Computed values

Q: What does r²SCAN give for tetragonal Cu7Pb (I4/mmm)?
A: The volume is 13.2 Å³/atom.

Q: What does SevenNet-0 (machine-learned potential) give for tetragonal CrCo8 (I4/mmm) (+2.4% axial strain in the [100] direction)?
A: The volume is 10.8 Å³/atom.

Q: What does HSE give for Nb12WO33 (C2) (+0.5% biaxial strain in the (100) plane)?
A: The volume is 13.8 Å³/atom.

Q: What does PET-OMat-S (machine-learned potential) give for orthorhombic Cu2GeS3 (Imm2) ((001)-plane biaxial strain: +1.5%)?
A: The volume is 19.0 Å³/atom.

Task: estimate the r²SCAN result for tetragonal Sc4ZrCd5 (P4/mmm).
Answer: volume 21.8 Å³/atom

When unstrained C14H12O8S4 (P-1) is measured, the volume is 11.43 Å³/atom (100 K, diffraction).
Q: What does rVV10 give for C14H12O8S4 (P-1) (+2.4% uniaxial strain along [100])?
A: The volume is 11.1 Å³/atom.

Q: What does r²SCAN give for monoclinic WGaP (C2) ((001)-plane biaxial strain: +4.5%)?
A: The volume is 15.3 Å³/atom.

Task: estimate the r²SCAN result for rhombohedral TaNb6Co6 (R-3m) ((10-10)-plane biaxial strain: -1.5%).
Answer: volume 13.8 Å³/atom

Q: What does MACE-MPA-0 (machine-learned potential) give for monoclinic FeCo3Si2 (C2/m) (pressure: 7.5 GPa) (remark: doubtful)?
A: The volume is 10.5 Å³/atom.

Q: What does PET-MAD-S 1.6 (machine-learned potential) give for orthorhombic TiTaRe3 (Fmm2) ((001)-plane biaxial strain: -3.6%)?
A: The volume is 14.8 Å³/atom.

Q: What does PET-MAD-S 1.6 (machine-learned potential) give for monoclinic Hf2ZrTiO8 (Pm)?
A: The volume is 19.8 Å³/atom.

Task: estimate the GGA-PBEsol result for orthorhombic Y3Ga7 (Cmmm).
Answer: volume 19.5 Å³/atom

Task: estimate the LDA+U result for trigonal Ti3SbO2 (P-3m1) (pressure: 3 GPa).
Answer: volume 12.2 Å³/atom

Task: estimate the PET-MAD-S 1.6 (machine-learned potential) result for monoclinic ordered Mg0.5Zn0.5O (C2/m).
Answer: volume 9.5 Å³/atom

When CaZrO3 (Pnma) at ambient pressure is measured, the volume is 12.87 Å³/atom (diffraction).
Task: estimate the r²SCAN result for orthorhombic CaZrO3 (Pnma) (pressure: 12 GPa).
Answer: volume 12.1 Å³/atom

Q: What does SG4 give for RbKCu4Cl4I2 (Pm)?
A: The volume is 26.2 Å³/atom.

Q: What does GGA-PBEsol give for Ba3Al2In4 (C2/m) (at 1.5 GPa)?
A: The volume is 29.8 Å³/atom.

Q: What does SevenNet-l3i5 (machine-learned potential) give for trigonal PbCdSe2 (P3m1) (pressure: 2 GPa)?
A: The volume is 32.9 Å³/atom.

Task: estimate the DFT-LDA result for tetragonal Sc5Ag4Sn (P4/mmm).
Answer: volume 19.2 Å³/atom

Experiment gives BaMnCO3F2 (P63/m) a volume of 12.95 Å³/atom (diffraction).
Task: estimate the GGA-PBEsol result for hexagonal BaMnCO3F2 (P63/m) (spin-unpolarized).
Answer: volume 12.0 Å³/atom

Q: What does rev-vdW-DF2 give for monoclinic GeSb2SeTe3 (Pm) ((001)-plane biaxial strain: -1%)?
A: The volume is 29.7 Å³/atom.

Q: What does r²SCAN give for ZnGa3AsTe4 (P1)?
A: The volume is 28.9 Å³/atom.

Task: estimate the HSE result for Ba4Zr3S10 (I4/mmm) (-3% uniaxial strain along [110]).
Answer: volume 26.0 Å³/atom

Q: What does PET-MAD-S 1.6+D3(BJ) (machine-learned potential) give for triclinic ScSeCl7 (P1)?
A: The volume is 28.2 Å³/atom.